First-principles data

CuAlTe2 in Pmn21 was studied in WC, where its atomic volume equals 27.6 Å³/atom.

Pt₃YB₂ in No. 191 (lattice parameters set to YRu₃B₂ values) was studied in BEEF-vdW, where its near-Fermi-level density of states (DOS, window half-width ≈ 0.2 eV) equals 0.610 states/eV per atom.

CrLaO₄ in No. 88 was studied in BEEF-vdW, where its magnetic moment equals 0.17 μB/atom.

When Ru2Ca2O7 (Fd-3m) is measured, a = 10.197 Å (cubic pyrochlore, single crystal, 300 K, single-crystal X-ray diffraction). Within r²SCAN, pyrochlore Ru₂Ca₂O₇ is found to have an a of 10.18 Å, a crystallographic density D_x of 4.965 g/cm³ and a mean nearest-neighbor separation of 2.002 Å.

Within AM05, ordered In₀.₆Ga₀.₄As₀.₆Sb₀.₄ in No. 44 (remark: doubtful: it includes the strain energy of another functional's geometry) is found to have a formation energy from the elements of -0.17 eV atom⁻¹.

Within PBEsol+DMFT, Mn₆BGe₂ in No. 189 (uniaxial ε_[112̄0] = +1.5%, ε_⊥ = 0) is found to have a maximum PM-phase persistent d-shell moment of 2.960 μB and a largest instantaneous d-shell magnetic moment of 3.259 μB.

Ti3Se5Te in R3 (on the lattice of Hf3Se5Te) was studied in HSE06+D3(BJ), where its theoretical energy gap equals 0.56 eV.

ZrKRbCl₆ in No. 82 was studied in r²SCAN (remark: doubtful), where its direction-averaged hole mass m_h (harmonic mean) equals 2.301 m_0.